{"formula": "inverse spinel NiFe2O4", "sg": "Imma", "xc": "RPBE", "remark": "without LO-TO splitting", "highest Γ-point phonon frequency [cm-1]": 579, "observed": "NiFe2O4 (spinel, Fd-3m): highest zone-centre phonon = 700 cm⁻¹ (powder, Raman)"}
{"formula": "orthorhombic aluminum tungstate", "xc": "BEEF-vdW", "remark": "without LO-TO splitting", "highest Γ-point phonon frequency [cm-1]": 1019}